DFT results

Compound	Space group	Case	Method	Remark	Result	measured
ScVFe2	P4/mmm	(110) surface, 4.1 Å film	DFT-r2SCAN	doubtful	surface energy 1.51 J/m²	-
SrCa3Zn8	P3m1	neutral Zn vacancy (site 1 of 4), 36-atom cell, from the pure elements	DFT-r2SCAN	-	defect formation energy 1.64 eV	-
CrB-type BW	-	Ti_{W} defect, on 1 of 14 sublattice sites	DFT-r2SCAN	-	density of states within about 0.4 eV of the Fermi level 0.352 states/eV per atom	-
CuAl2-type AgIn2	-	Pt_{Ag} defect, on 1 of 8 sublattice sites	BEEF-vdW	-	substitution energy -1.00 eV	-
As2Ca3Hg2P2	Cm, #8	-	PET-OMAD-S (machine-learned potential)	-	transverse speed of sound in a polycrystal 2.192 km/s; elastic Debye temperature 258.1 K	-
full-Heusler Co2MnSn	-	Cd_{Sn} defect, x_Cd = 25%	DFT-HSE06	-	density of states within about 0.4 eV of the Fermi level 0.344 states/eV per atom; spin polarisation near the Fermi level -38.25 %; net spin moment of the cell 31.36 μB; largest spin moment on one atom 4.193 μB	-
Al6As7B	R3m, #160	Pb_{Al} defect (site 2 of 6), on 1 of 24 sublattice sites	DFT-r2SCAN	doubtful: the moment doesn't fit the electron count, so bands are partly filled on this k-mesh	net spin moment of the cell 0.556 μB; largest spin moment on one atom 0.076 μB	-
Ru5Al6	C2/m	neutral Ru interstitial, 33-atom cell	DFT-PBEsol	doubtful: it relaxed to a cell whose proportions differ from the given one's by over 8%	density of states within about 0.4 eV of the Fermi level 0.736 states/eV per atom	-
N3U2	P-3m1, #164	(10-11) surface plane, film 8.3 angstroms in thickness	DFT (LDA)	-	net moment 0.55 μB per atom	-
MgZn2-type ScTc2	-	(10-10) surface plane, film 9.0 angstroms in thickness	PET-OMAD-S (machine-learned potential)	-	surface energy 2.36 J/m²	-
Al3Au4	I4/mmm, #139	(1 1 0) surface plane, film 9.8 angstroms in thickness	DFT-HSE06	-	work function 4.72 eV	-
LaPdSn	P31m, #157	V_{Pd}^0 defect (next to 3 La and 6 Sn), 27 atoms per supercell, pure elements as reference	DFT-HSE06	doubtful: it includes the strain energy of another functional's geometry	defect formation energy 2.43 eV	-
ISY	-	Se_{S} defect in a sheet, on 1 of 12 sublattice sites	DFT-r2SCAN	-	lattice constant a 4.197 Å; lattice constant b 5.369 Å; height between the outermost atoms 6.715 Å; mean distance from the doped site to its 4 nearest neighbours 2.822 Å; change in area per atom 0.537 %	-
La4O9Sr3	R3, #146	-	DFT-r2SCAN	-	computed band gap 3.53 eV	-
Al2CV6	Immm, #71	v_{V}^0 defect (14-fold site), 36-atom simulation cell	DFT-HSE06	-	density of states within about 0.4 eV of the Fermi level 0.437 states/eV per atom	-
Sr2Ca2MgAg	P-1	-	MS-B86bl	doubtful: it includes the strain energy of another functional's geometry	energy of formation -0.10 eV per atom	-
KMg2Cd2As3	R-3m	(11-20) surface, 8.8 Å film	DFT-HSE06	-	surface energy 0.47 J/m²	-
Ge4NP7	R3, #146	-	DFT-PBEsol	-	density of states within about 0.4 eV of the Fermi level 0.259 states/eV per atom	-
AgGa2PtSr	P4/nmm, #129	(1 0 0) surface plane, film 4.4 angstroms in thickness	DFT-r2SCAN	-	mean distance to the nearest neighbour 2.632 Å; distance between the film's outermost nuclei 2.622 Å; shortest distance between two atoms 2.445 Å	-
Ga3RhSr	I4mm, #107	(1 0 0) surface plane, film 10.8 angstroms in thickness	HSEsol	-	work function 3.64 eV	-
In3Ga2Sb5	I-4m2	(100) surface, 9.0 Å film	DFT-PBEsol	-	surface energy 0.47 J/m²	-
ScAuSi	P-6m2	-	r²SCAN+rVV10	-	density of states within about 0.2 eV of the Fermi level 0.300 states/eV per atom	-
AgAlS2	P3m1	Sn substituting for S (4-fold site), 1 in 18	DD-r²SCANH	doubtful: the run may have ended in a false, metastable or unconverged electronic or spin state	computed widest gap near the Fermi level 0.667 eV; computed gap between filled and empty levels 0.000 eV; net spin moment of the cell 0.250 μB; largest spin moment on one atom 0.066 μB	undoped AgAlS2 (I-42d): band gap 3.13 eV (single crystal, room-temperature gap)
CSi7	C2/m	(100) surface, 11.2 Å film	DFT-r2SCAN	-	mean distance to the nearest neighbour 2.093 Å; distance between the film's outermost nuclei 8.145 Å; shortest distance between two atoms 1.856 Å	-